Sn4PbSiN2 in #10
functional: HSE06
DOS near EF (about ±0.2 eV): 0.358 states/eV per atom

Na2Cu2CaBi2 in R-3m
functional: HSE06
DOS near EF (about ±0.2 eV): 0.023 states/eV per atom

Mn2NiZn3 in #123
functional: vdW-DF-cx
DOS near EF (about ±0.2 eV): 0.660 states/eV per atom
spin polarization near EF: -43.43 %
maximum site-projected spin moment: 2.782 μB

Heusler TiCo2Sn in #225, +1.5% biaxial strain in the (110) plane
functional: LDA
DOS near EF (about ±0.2 eV): 0.900 states/eV per atom
average Fermi velocity: 1.876 10⁵ m/s
spin polarization near EF: -15.90 %
maximum site-projected spin moment: 0.758 μB
experiment: unstrained TiCo2Sn (Fm-3m): ordered moment = 1.03 μB (for Co, Moment per Co)

Hf3Si5Ge in #5
functional: r²SCAN
DOS near EF (about ±0.2 eV): 0.331 states/eV per atom
Hill-averaged shear modulus GH: 111.9 GPa
Hill-averaged Young's modulus: 265.6 GPa
Poisson's ratio (Hill): 0.186
longitudinal sound speed in the polycrystalline material: 5.849 km s⁻¹
polycrystalline shear wave velocity: 3.631 km s⁻¹

ScZnGa in P-62m
functional: BEEF-vdW
DOS near EF (about ±0.2 eV): 0.695 states/eV per atom

Ca2Au4AgSn3 in #115, on the lattice of Sr2Au4AgSn3
functional: PBEsol
DOS near EF (about ±0.2 eV): 0.366 states/eV per atom

FeP2S4 in #12
functional: PBEsol
DOS near EF (about ±0.2 eV): 0.435 states/eV per atom
Hill-averaged shear modulus GH: 47.21 GPa
Hill-averaged Young's modulus: 106.2 GPa
Poisson's ratio (Hill): 0.125
longitudinal sound speed in the polycrystalline material: 5.477 km s⁻¹
polycrystalline shear wave velocity: 3.585 km s⁻¹

LaErLi2Si2 in #164, on the lattice of LaErCu2Si2
functional: HISS
DOS near EF (about ±0.2 eV): 0.161 states/eV per atom
spin polarization near EF: 14.95 %
maximum site-projected spin moment: 3.032 μB

Mo4N3 in #139
functional: SCAN
DOS near EF (about ±0.2 eV): 0.900 states/eV per atom

MoRu2Al6 in #69, +1% biaxial strain in the (001) plane
functional: LDA
DOS near EF (about ±0.2 eV): 0.712 states/eV per atom

SrAu3Pb in #129
functional: HSE06
DOS near EF (about ±0.2 eV): 0.365 states/eV per atom